formula; symmetry; system; lab value; functional; remark; result
zirconium nitride; P63/mmc; -; ZrN (Fm-3m): formation enthalpy -365.5 kJ/mol (298 K); PET-MAD-S 1.6 (machine-learned potential); -; heat of formation -1.98 eV per atom
ordered Mg0.5Zn0.5O; Cm; +0.75% uniaxial strain along [100]; Mg0.5Zn0.5O (alloy): band gap 4.5 eV (film, metastable solid solution); PBE0@PBE; -; calculated bandgap 4.31 eV
Mg2CdCaSe4; Cm; -; -; PBEsol; -; "VRH shear modulus G 9.15 GPa; polycrystalline Young's modulus (Hill) 25.64 GPa; isotropic Poisson ratio (VRH) 0.401; polycrystalline longitudinal sound velocity 3.839 km/s; transverse elastic wave velocity in the polycrystal 1.563 km/s"
SnSSe; -; two-dimensional structure; -; PET-OMat-S (machine-learned potential); without LO-TO splitting; top zone-centre optical mode 323 cm⁻¹
iron(III) tantalate; P21/c; -; -; LDA; "not the ground state; doubtful: it includes the strain energy of another functional's geometry"; heat of formation -2.38 eV per atom
tau-manganese aluminum; -; -; -; RPBE; -; magnetization M 1.20 μB per atom
CoNi4Si10; R-3m; -1% uniaxial strain along [0001]; -; LDA; -; "density of states N(E) averaged over approximately EF ± 0.4 eV 0.217 states/eV per atom; elastic strain energy 1.038 meV atom⁻¹; axial stress under uniaxial loading (tensile positive) -2.775 GPa"
H4SnN2F2; C2/m; -; volume 9.46 Å³/atom (293 K, diffraction); rev-vdW-DF2; -; V/N 9.5 Å³ per atom
barium sulfide; P63/mmc; started as wurtzite; BaS (phase not stated): smallest direct gap 3.94 eV (2 K, at X); r2SCAN; -; calculated direct gap Eg,dir 3.017 eV
RuNi3Si8; C2/m; -; -; PET-OMat-S (machine-learned potential); -; V/N 13.8 Å³ per atom
CoPt3Al6; P3m1; -; -; PBEsol; -; density of states N(E) averaged over approximately EF ± 0.2 eV 0.313 states/eV per atom
Li3TaO4; Pmn21; +1% uniaxial strain along [001]; -; PBE; -; electron band mass 0.69 m₀
ordered In0.5Ga0.5N; Cm; +1.5% uniaxial strain along [100]; In0.5Ga0.5N (alloy, wurtzite, P63mc): band gap 1.75 eV (film, 295 K, optical absorption); HSE06@PBE; -; calculated direct gap Eg,dir 1.216 eV
Ru2NiAl; Fm-3m; at 2 GPa; -; SevenNet-l3i5 (machine-learned potential); -; V/N 12.9 Å³ per atom
ordered Mg0.375Zn0.625O; Imm2; -; -; PBE; -; V/N 12.9 Å³ per atom
MoSeTe; P3m1; -; -; r2SCANh; doubtful: it includes the strain energy of another functional's geometry; energy measured from that of the P-6m2 ordering with an unlike-pair fraction of 0% -1.130 meV atom⁻¹
ScInN2; R-3m; -; -; WC; -; hole effective mass (harmonic mean over directions) 0.414 m₀
Cr3NiAs4; P-3m1; -; -; r2SCAN; -; heat of formation -0.35 eV per atom
Zr3N2O3; Cmc21; -; -; HSE06@PBE; -; calculated bandgap 4.29 eV
NbAg; P63/mmc; on the lattice of NbCu; -; PBE; doubtful; density of states N(E) averaged over approximately EF ± 0.2 eV 0.576 states/eV per atom
PtHg2; P4/mmm; -1.5% uniaxial strain along [110]; -; vdW-DF2; -; calculated bandgap 0.00 eV
hexabromodisilane; C2/m; +1.12% shear strain between [100] and [010]; -; LDA; -; calculated direct gap Eg,dir 3.813 eV
cubic cesium cadmium chloride; Pm-3m; -1.5% biaxial strain in the (001) plane; unstrained CsCdCl3 (P63/mmc): optical gap 4.75 eV (optical absorption); r2SCAN+D3(BJ); -; calculated bandgap 2.47 eV
InVC2; R3m; +3% biaxial strain in the (11-20) plane; -; PBE; -; V/N 14.7 Å³ per atom
ordered Ge0.75Si0.25; P-6m2; -1% uniaxial strain along [0001]; -; PBEsol; -; lowest ω_opt(Γ) (< 0 if imaginary) 47.54 cm⁻¹
YSc2AlN4; P4mm; -; -; MACE-MPA-0 (machine-learned potential); without LO-TO splitting; top zone-centre optical mode 658 cm⁻¹
ordered FeSn0.25Si0.75; R3; -0.5% uniaxial strain along [0001]; -; SevenNet-0 (machine-learned potential); -; V/N 12.5 Å³ per atom
Pt2HfSi; P21/m; -; -; PET-OMat-S (machine-learned potential); doubtful: it relaxed to a cell whose proportions differ from the given one's by over 8%; lowest ω_opt(Γ) (< 0 if imaginary) 56.24 cm⁻¹
SrPbRu2O6; I-42m; +0.5% biaxial strain in the (110) plane; -; PBEsol; -; V/N 12.1 Å³ per atom
potassium magnesium hydride; Pm-3m; -; -; PBE; without LO-TO splitting; top zone-centre optical mode 1156 cm⁻¹
GaSc3N4; P-43m; -; -; SevenNet-l3i5 (machine-learned potential); -; "VRH shear modulus G 48.18 GPa; polycrystalline Young's modulus (Hill) 130.4 GPa; elastic modulus C11 188.2 GPa; elastic modulus C12 128.6 GPa; elastic modulus C44 66.46 GPa; isotropic Poisson ratio (VRH) 0.354"
WTiMo2Te8; P3m1; -; -; rev-vdW-DF2; -; density of states N(E) averaged over approximately EF ± 0.4 eV 0.298 states/eV per atom